1. orthorhombic diarsenic pentoxide: DFT-r2SCAN volume 12.3 Å³/atom; vs measured: volume 12.07 Å³/atom (diffraction)
2. tetragonal K4GeSe4 (space group P-42_1c): r²SCAN+rVV10 volume 32.6 Å³/atom
3. orthorhombic strontium metaborate (space group Pbcn): DFT-r2SCAN volume 12.3 Å³/atom; vs measured: volume 12.26 Å³/atom (293 K, diffraction)
4. Gd2GeB2O8 (space group P21/c): DFT-r2SCAN volume 10.7 Å³/atom; vs measured: Gd2GeB2O8 (Pbcn): volume 10.67 Å³/atom (293 K, diffraction)
5. ScZr2In (space group P4/mmm): DFT-PBEsol volume 21.5 Å³/atom
6. rhombohedral Ag5I4Cl (space group R3m): r²SCAN+rVV10 volume 32.8 Å³/atom
7. hexagonal LaPdAs (space group P6_3/mmc): DFT-r2SCAN volume 22.4 Å³/atom
8. Ag2MgBr4 (space group I-42m): r²SCAN+rVV10 volume 29.9 Å³/atom
9. triclinic Sc2Se5O13 (space group P-1): r²SCAN+rVV10 volume 13.2 Å³/atom
10. orthorhombic Ac3UO7 (space group Cmcm): DFT-HSE06 volume 17.4 Å³/atom
11. orthorhombic CaAuGe (space group Pnma): DFT-r2SCAN volume 21.0 Å³/atom
12. rhombohedral Sc16Ge15O50(CO6) (space group R-3m): DFT-r2SCAN volume 9.9 Å³/atom
13. trigonal LaAl2Si2 (space group P-3m1): r²SCAN+rVV10 volume 21.6 Å³/atom
14. Heusler Ni2ZrGa: r²SCAN+rVV10 volume 13.8 Å³/atom; vs measured: volume 14.21 Å³/atom (diffraction)
15. trigonal LaPtI (space group P-3m1), spin polarization neglected: DFT-r2SCAN volume 33.8 Å³/atom
16. triclinic La8Ga7RhO24 (space group P-1): DFT-HSE06 volume 11.9 Å³/atom
17. rhombohedral InAl53N54 (space group R3): DFT-r2SCAN volume 10.5 Å³/atom
18. orthorhombic K2MnP2 (space group Ibam): DFT-r2SCAN volume 27.6 Å³/atom
19. epsilon-Cu3Sn (space group Pmmn): DFT-r2SCAN volume 14.0 Å³/atom; vs measured: volume 14.05 Å³/atom (diffraction)
20. hexagonal Mo2Ga2C (space group P6_3/mmc): DFT-PBEsol volume 14.2 Å³/atom
21. orthorhombic BiHf15N8 (space group Imm2): DFT-r2SCAN volume 15.7 Å³/atom
22. orthorhombic La3Pd2Al9 (space group Imm2): DFT-r2SCAN volume 20.7 Å³/atom
23. trigonal K8Li8Pb7AlF48 (space group P312): DFT-r2SCAN volume 16.1 Å³/atom
24. Fe2Co5Sn (space group Pbam): DFT-r2SCAN volume 12.3 Å³/atom